A sheet of PtSSe (two layers, parallel, Se over S) was studied in PBE+D3(BJ), where its cell parameter a equals 3.620 angstrom, its average nearest-neighbor distance equals 2.444 angstrom, its geometric thickness (center to center of the outermost atoms) equals 8.652 angstrom and its spacing d between monolayer centers in the bilayer equals 6.074 angstrom.
Mn2RhCo (Fm-3m) was studied in PBEsol, where its cell parameter a equals 5.814 angstrom, its ρ_calc equals 9.185 g/cm3, its average nearest-neighbor distance equals 2.517 angstrom and its mean nearest-neighbour (NN) distance of manganese for a coordination number of 8 equals 2.517 angstrom.
Within PBEsol, Cd3SSe2 (Imm2) is found to have a cell parameter a of 4.245 angstrom, a lattice parameter b of 12.74 angstrom, a unit cell dimension c of 5.998 angstrom, a ρ_calc of 5.397 g/cm3, an average nearest-neighbor distance of 2.564 angstrom and a mean nearest-neighbour (NN) distance of selenium for a coordination number of 4 of 2.633 angstrom.
Heusler LiAg2Sn (Fm-3m) was studied in PBEsol, where its cell parameter a equals 6.548 angstrom, its ρ_calc equals 8.077 g/cm3, its average nearest-neighbor distance equals 2.835 angstrom and its mean nearest-neighbour (NN) distance of tin for a coordination number of 8 equals 2.835 angstrom. In experiments on it, a = 6.592 Å (293 K, diffraction).
Within PBEsol, cubic LaAlO3 (Pm-3m) is found to have a cell parameter a of 3.771 angstrom, a ρ_calc of 6.622 g/cm3, an average nearest-neighbor distance of 2.042 angstrom and a mean nearest-neighbour (NN) distance of aluminum for a coordination number of 6 of 1.886 angstrom. Experiment gives LaAlO3 (Pm-3m) a = 3.812 Å (diffraction). Experiment gives LaAlO3 (pseudocubic perovskite, R-3c) a density of 6.51 g/cm³ (single crystal, 298 K).
A sheet of TaS2 (two layers, parallel, S over Ta) was studied in PBE+D3(BJ), where its cell parameter a equals 3.306 angstrom, its average nearest-neighbor distance equals 2.469 angstrom, its geometric thickness (center to center of the outermost atoms) equals 9.117 angstrom and its spacing d between monolayer centers in the bilayer equals 5.979 angstrom.
Within rev-vdW-DF2, a sheet of PbCl2 (two layers, parallel, Cl over Pb) is found to have a cell parameter a of 4.345 angstrom, an average nearest-neighbor distance of 2.921 angstrom, a geometric thickness (center to center of the outermost atoms) of 8.617 angstrom and a spacing d between monolayer centers in the bilayer of 5.615 angstrom.
Within r²SCAN+D3(BJ), a sheet of ScSbTe3 (two layers, parallel, Te over Sb) is found to have a cell parameter a of 4.204 angstrom, an average nearest-neighbor distance of 2.932 angstrom, a geometric thickness (center to center of the outermost atoms) of 17.53 angstrom and a spacing d between monolayer centers in the bilayer of 10.43 angstrom.